Computed values

When GaSe (P63/mmc) is measured, the volume is 24.24 Å³/atom (diffraction). When GaSe (gallium selenide) in #225 is calculated with r²SCAN, the volume per atom is 20.5 Å3/atom. When Lu2SeS in #123 is calculated with HSE06, the volume per atom is 20.8 Å3/atom. When YScTa2O8 in P2 is calculated with PBEsol, the volume per atom is 12.1 Å3/atom. We ran r²SCAN on NiCoSi in #62 and found that its volume per atom is 10.5 Å3/atom. When Ni9TiZrY in #160 is calculated with SevenNet-l3i5 (machine-learned potential), the volume per atom is 13.3 Å3/atom. We ran PET-OMat-S (machine-learned potential) on V2CoS4 in #12 and found that its volume per atom is 14.4 Å3/atom. When In3Ga2As2PSb2 in C2 is calculated with GAM, the volume per atom is 30.3 Å3/atom. We ran PBEsol on TiInK2Cl6 in #148 and found that its volume per atom is 28.7 Å3/atom. We ran r²SCAN on Pb2Ge8Se3STe6 in #8 and found that its volume per atom is 27.4 Å3/atom. When AlIn4PSb4 in #119 is calculated with PET-OMat-S (machine-learned potential), the volume per atom is 33.1 Å3/atom. When CdPdCa in #62 is calculated with r2SCAN+D3(BJ)-ATM, the volume per atom is 22.0 Å3/atom. When AgV4Te8 in #216 is calculated with PBEsol, the volume per atom is 24.8 Å3/atom. When PdTa in #129 is calculated with MACE-MPA-0 (machine-learned potential), the volume per atom is 16.5 Å3/atom. When BiIrZr6Sb in #174 is calculated with TM, the volume per atom is 21.8 Å3/atom. We ran PBEsol on VHf2Si2Ge in #65 and found that its volume per atom is 15.8 Å3/atom. We ran r2SCAN+SOC on Li2WPd9 in P4/mmm and found that its volume per atom is 14.6 Å3/atom. When Hf2S2TeSe in #44 is calculated with PBEsol, the volume per atom is 24.9 Å3/atom. We ran rev-vdW-DF2 on Pt3TiS3Te3Se2 in #8 and found that its volume per atom is 22.0 Å3/atom. When Ti2EuBaO5 in #107 is calculated with r²SCAN, the volume per atom is 13.5 Å3/atom. When NiPdGe in #129 is calculated with SevenNet-l3i5 (machine-learned potential), the volume per atom is 13.9 Å3/atom. We ran PBEsol on RuCuNi6Co4 in #139 and found that its volume per atom is 10.8 Å3/atom. When Sn6Ge2Te3Se5 in I4/mmm is calculated with SG4, the volume per atom is 26.4 Å3/atom. When Cu4SrBa3O6 in #1 is calculated with PBEsol, the volume per atom is 19.8 Å3/atom. We ran PBEsol on SrMn2Si2 in Fmmm and found that its volume per atom is 17.0 Å3/atom.